First-principles data

| formula | symmetry | case | method | remark | result | measured |
|---|---|---|---|---|---|---|
| potassium lead chloride (KPb₂Cl₅) | P2₁/c | - | rVV10 | without LO-TO splitting | top optical phonon 212 cm⁻¹ | - |
| manganese bromide (MnBr₂) | P3̄m1 | - | vdW-DF-cx | - | lattice constant a 3.806 Å; lattice constant c 6.269 Å | a = 3.873, c = 6.272 Å |
| dolerophanite (Cu₂O(SO₄)) | - | - | rVV10 | in its own antiferromagnetic order | net moment 0.00 μB per atom | CuS0.5O2.5 (alloy, C2/m): saturation moment per atom 0.0575 μB (along b, 1.5 K, neutron diffraction) |
| seligmannite (PbCuAsS₃) | - | - | HSEsol | - | static permittivity 18.4 | static permittivity 40 (seligmannite, 295 K, at 2 GHz) |
| chromium chloride (CrCl₃) | C2/m | - | B3LYP | it relaxed far from the starting structure | volume 39.3 Å³ per atom | CrCl3 (P3212): volume 22.60 Å³/atom (diffraction) |
| chromium boride (CrB) | Cmcm | - | r2SCAN-L | - | spin moment of Cr 0.00 μB | - |
| Na₂Ga₂GeS₆ | Fdd2 | on the r2SCAN structure | r2SCANh | - | calculated least direct gap 3.89 eV | band gap 3.29 eV (orthorhombic) |
| cubic TlMnCl₃ | - | - | PBE0 | - | calculated least direct gap 5.91 eV | - |
| A15 Mo₃Al | Pm3̄n | - | PET-OMATPES (a learned potential that was trained on r2SCAN), at its own relaxed structure and not DFT's | - | volume 15.2 Å³ per atom | - |
| BaIrO3 | Pm-3m | - | B3LYP | - | energy of formation -1.64 eV per atom | - |
| AlB2-type CrB2 | P6/mmm | - | revTPSS | in its own antiferromagnetic order | net moment 0.00 μB per atom | - |
| copper nitride (CuN₃) | I4₁/a | - | r²SCAN | - | energy of formation 0.60 eV per atom | formation enthalpy 66.7 kcal/mol (298 K, azide) |
| GdScS3 | Pnma | - | vdW-DF-cx | in its own antiferromagnetic order | net moment 0.00 μB per atom | - |
| strontium iron arsenide (SrFe₂As₂) | I4/mmm | - | optB88-vdW | in its own antiferromagnetic order | net moment 0.00 μB per atom | - |
| Sr₂ZnSn₂OS₆ | P4̄2₁m | - | BLYP | - | lattice constant a 9.946 Å; lattice constant c 6.549 Å | a = 9.664, c = 6.33 Å (tetragonal) |
| marcasite-type RuP₂ | - | - | r2SCAN+D3 | - | volume 14.4 Å³ per atom | volume 14.42 Å³/atom (diffraction) |